crystal	space group	case	lab value	functional	remark	result
Al2LaO12Y5	#8	+1.12% shear strain between [001] and [010]	-	r2SCAN meta-GGA	-	mean distance to the nearest neighbour 1.994 Å; shortest distance from Al to its first shell of neighbours 1.760 Å; longest distance from Al to its first shell of neighbours 1.781 Å
LaZn	#221	-	-	r2SCAN+rVV10	-	density of states within about 0.2 eV of the Fermi level 0.987 states/eV per atom; mean Fermi velocity 4.202 10⁵ m/s
LaMo6Se8	#148	-	-	DFT (PBE)	-	volume 21.3 Å³ per atom
MgSSe2Zn2	#156	on the lattice of CdZn2SSe2	-	r2SCAN meta-GGA	-	lowest optical phonon at the zone centre (negative if imaginary) 51.13 cm⁻¹; mean electronic relative permittivity 5.396; long-wavelength refractive index (mean over directions) 2.323; birefringence (extraordinary less ordinary index) -0.068
AlAs3Ga2	#119	on the lattice of Ga2AlP3	-	DFT (PBEsol)	-	theoretical band gap 1.10 eV
21R-carborundum	-	-	band gap 2.86 eV (21R, 4.2 K, indirect, exciton gap (exciton binding energy not added))	DFT (PBE)	-	theoretical band gap 1.85 eV
Fe3Ge9Tb	#155	-	-	DFT (PBE)	-	energy of formation -0.12 eV per atom
GdLaPd4	#216	-	-	r2SCAN meta-GGA	doubtful	density of states within about 0.2 eV of the Fermi level 0.333 states/eV per atom; spin polarisation near the Fermi level 9.48 %
HfO8Ti2V	#6	-	-	BLYP	doubtful: the gap is so narrow that the bands may be inverted	mean electron mass 1.45 electron masses
CdKSb	#129	-3% biaxial strain in the (001) plane, other dimensions held	-	DFT (PBEsol)	doubtful: the k-mesh, or the interpolation on it, may be too coarse	lowest optical phonon at the zone centre (negative if imaginary) 34.74 cm⁻¹
Li2O8V3Zn	#159	-	-	r2SCAN meta-GGA	-	largest spin moment on one atom 1.010 μB
demicheleite-(Br) (bismuth thiobromide)	#62	-	highest zone-centre phonon 287 cm⁻¹ (at room temperature, by Raman spectroscopy, on crystals)	CHGNet 0.3.0+D3(BJ) (machine-learned potential)	doubtful: it relaxed to a cell whose proportions differ from the given one's by over 8%; without LO-TO splitting	top optical phonon 226 cm⁻¹
Al2CaMn2O7	#15	-	-	PBE+U	-	largest spin moment on one atom 3.870 μB
N5NbTi4	#166	-	-	DFT (PBE)	doubtful: it includes the strain energy of another functional's geometry	energy of formation -1.56 eV per atom
MgZn2O3	Cm	-	-	DFT (PBE)	-	volume 12.3 Å³ per atom
GeO8Ti3	#149	-4.5% uniaxial strain along [0001]	-	PET-OMat-S+D3(BJ) (machine-learned potential)	-	volume 22.1 Å³ per atom
In3PAsBi	Pm	-	-	DFT (PBE)	-	shortest distance from Bi to its first shell of neighbours 2.871 Å; longest distance from Bi to its first shell of neighbours 2.915 Å
AlGaInSb3	#156	-	-	DFT (PBE)	-	density 4.957 g/cm³; mean distance to the nearest neighbour 2.728 Å; lattice constant a 4.483 Å; lattice constant c 22.21 Å; mean distance from the Sb site to its 4 nearest neighbours 2.757 Å
ordered W0.5Mo0.5S0.25Te1.75	#6	-2% uniaxial strain along [100]	-	DFT (PBE)	-	theoretical smallest direct gap 0.767 eV
Ga6La	#125	-	-	DFT (PBEsol)	-	volume 19.5 Å³ per atom
TiSi3Ge4	P-43m	-	-	DFT (PBEsol)	-	energy of formation 0.25 eV per atom
GeSSe	#74	-	-	PET-OMat-S (machine-learned potential)	-	energy of formation -0.15 eV per atom
InP3O9 (indium metaphosphate)	#9	-1% biaxial strain in the (001) plane	unstrained InP3O9 (Cc): volume 13.12 Å³/atom (diffraction)	DFT (PBE)	-	volume 13.7 Å³ per atom
rock-salt RbCl	Fm-3m	-3% biaxial strain in the (001) plane	unstrained RbCl (Fm-3m): volume 35.60 Å³/atom (diffraction)	DFT (PBE)	-	volume 35.7 Å³ per atom